DFT results

mTASK run on ZrBa2Li2S5 (C2/m), (010) facet, d_slab = 8.0 Å finished: calculated smallest valence-to-conduction band gap at the same k-point = 3.110 eV
r2SCAN meta-GGA run on wolframite-type magnesium molybdate, (001) facet, d_slab = 7.3 Å finished: calculated smallest valence-to-conduction band gap at the same k-point = 3.011 eV; vs experimental value: MgMoO4 (C2/m): optical gap = 4.97 eV (the energy at which the edge's Urbach tails converge, from 100 to 500 K, by optical absorption, on a single crystal)